First-principles data

B-ditantalum pentoxide (under biaxial strain of -1.5% in the (001) plane) was studied in HSE06, where its computed minimum vertical band gap equals 5.050 eV. Measurements on unstrained Ta2O5 (Amm2) find a band gap of 4.0 eV (powder, diffuse reflectance).
Y2In3Ga3N8 [P3m1] was studied in DSH, where its computed minimum vertical band gap equals 1.809 eV.
MgCdSi2As4 [I-4] (+1.2% uniaxial strain along [110]) was studied in mTASK, where its computed minimum vertical band gap equals 2.338 eV.
HfZrPtS6 [Cm] (on the lattice of HfZrPtSe6) was studied in evGW0@r²SCAN, where its computed minimum vertical band gap equals 2.491 eV.
Sr2CAs2ClBr [Cm] was studied in HSE06, where its computed minimum vertical band gap equals 2.000 eV.
Within r²SCAN+D3(BJ), K3Ga3SeS2Te3 [P1] is found to have a computed minimum vertical band gap of 0.453 eV.
Within HSE06, SnIrTa [F-43m] is found to have a computed minimum vertical band gap of 2.347 eV. Experiment gives SnIrTa (F-43m) a smallest direct gap of 2.4 eV (powder, diffuse reflectance).
AlGa3BSb5 [Imm2] was studied in HISS, where its computed minimum vertical band gap equals 0.781 eV.
Mg2AsI [R3m] was studied in HSE06, where its computed minimum vertical band gap equals 2.088 eV.
yttrium oxytelluride [I4/mmm] (under biaxial strain of -0.8% in the (110) plane) was studied in B3PW91, where its computed minimum vertical band gap equals 3.540 eV.
KRbSe [P42/mmc] was studied in GW (G0W0 from HSE06), where its computed minimum vertical band gap equals 3.791 eV.
YRhS [F-43m] was studied in HSE12, where its computed minimum vertical band gap equals 0.550 eV.
Within HSE06, HfAu2Sr2Se5 [C2/m] is found to have a computed minimum vertical band gap of 0.909 eV.
Within PBEsol+D3(BJ), BaNa4Sb2 [R-3m] is found to have a computed minimum vertical band gap of 0.976 eV.
Within vdW-DF-cx, GaZnAsS [R3m] ((0001) plane strained biaxially by +2.25%, remaining dimensions unchanged) is found to have a computed minimum vertical band gap of 0.929 eV.
CaIrO3-type magnesium metagermanate ((010) plane strained biaxially by +2%, remaining dimensions unchanged) was studied in HSE06, where its computed minimum vertical band gap equals 4.295 eV. As measured, unstrained MgGeO3 (Pbca) has an optical gap of 5.68 eV (polycrystal, 295 K, diffuse reflectance).
TlAuI2 [C2/m] (+1% uniaxial strain along [001]) was studied in DD-r²SCANH, where its computed minimum vertical band gap equals 3.530 eV.
Within r²SCAN+rVV10, Hg3S2Se [C2/c] is found to have a computed minimum vertical band gap of 1.581 eV.
Within r²SCAN, Pb2AcNaSe4 [I4/mmm] is found to have a computed minimum vertical band gap of 1.185 eV.
Within HSE06, BaAg2GeS4 [I222] is found to have a computed minimum vertical band gap of 1.824 eV.
Within HSE06, HfMg2O4 [Pbam] is found to have a computed minimum vertical band gap of 5.982 eV.
thortveitite (scandium pyrosilicate) [C2/m] was studied in optB88-vdW, where its computed minimum vertical band gap equals 4.563 eV.
Within HSE06, Ga2AgAsS2 [I-4m2] (1 GPa) is found to have a computed minimum vertical band gap of 1.240 eV.
Within r²SCAN+D3(BJ), Bi4S3SeTe2 [R3m] is found to have a computed minimum vertical band gap of 0.480 eV.
Within HSE06+D3, GeIBr2 [C2/m] (2 GPa) is found to have a computed minimum vertical band gap of 3.280 eV.
Zn3Hg2MgTe6 [P3m1] (-3.6% [0001] uniaxial strain, lateral dimensions fixed) was studied in DD-RSH-CAM, where its computed minimum vertical band gap equals 1.558 eV.
ZnBe3Se4 [P-43m] (5 GPa) was studied in HSE06, where its computed minimum vertical band gap equals 3.433 eV.
Within SCAN0, gallium(III) antimonide [P42/mnm] is found to have a computed minimum vertical band gap of 1.324 eV. In the lab, GaSb (zinc blende, F-43m) shows a band gap of 0.72 eV (300 K, optical absorption).
Within mBJ, Mg5CaSb4 [P-3m1] (using the CaMg5As4 cell parameters) is found to have a computed minimum vertical band gap of 1.941 eV.
Within vdW-DF-cx, oxygen [Cmcm] (1.5 GPa) is found to have a computed minimum vertical band gap of 1.091 eV.
Within PBEsol, Co3KCs2Se6 [C2/m] (under biaxial strain of -2.4% in the (100) plane) is found to have a computed minimum vertical band gap of 0.492 eV.
indium(II) sulfide [Pnnm] (under biaxial strain of -3.6% in the (100) plane) was studied in r²SCANh (remark: doubtful: the result may owe much to the strain of another method's geometry), where its computed minimum vertical band gap equals 2.886 eV. Experimentally, unstrained InS (Pnnm) has a smallest direct gap of 2.45 eV (single crystal, 290 K, electroreflectance).